Simulation summary

crystal; space group; case; functional; result; experimental value
Zn7CdS8; P3m1, no. 156; in the unit cell of MgZn7S8; DFT (PBE); "average nearest-neighbor distance ⟨dNN⟩ 2.357 Å; average nearest-neighbor distance at the 4-coordinate Cd site 2.511 Å"; -
InGa2Al2As5; Cm, no. 8; (001) plane strained biaxially by +2%; r2SCAN meta-GGA; "unit-cell edge length a 13.75 Å; cell length b 4.150 Å; c-axis lattice parameter 9.964 Å; crystallographic density Dx 4.642 g/cm3; average nearest-neighbor distance ⟨dNN⟩ 2.485 Å; shortest bond length from Ga to its first coordination sphere 2.458 Å"; -
Sb2S3; -; freestanding sheet, in-plane strain: +2.25%, biaxial; DFT (PBE); valence band maximum below the vacuum level 5.6 eV; -
SrMg2P2; P-3m1, no. 164; in the unit cell of SrMg2As2; DFT (PBE); εs 17; -
SbAlSe2Te; -; freestanding sheet, in the unit cell of SbGaSe2Te; DFT (PBE); work function φ 5.3 eV; -
In2Al2S3Se; Pm, no. 6; (010) plane strained biaxially by -1.5%; HSE06@PBE; calculated lowest direct bandgap 2.401 eV; -
Au2In; P63/mmc; at 2.5 GPa; PW91; electronic density of states near the Fermi level (within about 0.2 eV) 0.278 states/eV per atom; -
AgCuIn4; I422, no. 97; -; DFT (PBE); ΔHf 0.0 eV per atom; -
Al2O3; R3m, no. 160; -; DFT (PBE); calculated band-gap energy 4.0 eV; Al2O3 (phase not stated): band gap = 8.8 eV (approximate)
TiSe2; -; freestanding sheet; PW91; electronic density of states near the Fermi level (within about 0.2 eV) 0.244 states/eV per atom; -
AgInI2; -; freestanding sheet, -1.6% uniaxial strain along the shortest lattice vector; DFT (PBE); valence band maximum below the vacuum level 5.5 eV; -
Ga2AlAs3; R3, no. 146; -; DFT (PBE); directional harmonic mean hole mass ⟨1/mh*⟩⁻¹ 0.114 mₑ; -
InGaNSb; Pmm2, no. 25; -; r2SCAN meta-GGA; atomic volume 21 Å³ per atom; -
Pb2ZrHfO6; P4/mmm, no. 123; -; HSE06@PBE; calculated band-gap energy 3.5 eV; -
Ni2In3; P-3m1, no. 164; (0001) plane strained biaxially by +2%; DFT-LDA; atomic volume 17 Å³ per atom; unstrained Ni2In3 (P-3m1): volume = 17.65 Å³/atom (diffraction)
thortveitite-type Mg2As2O7; C2/m; -; DFT (PBEsol); directional harmonic mean hole mass ⟨1/mh*⟩⁻¹ 1.325 mₑ; -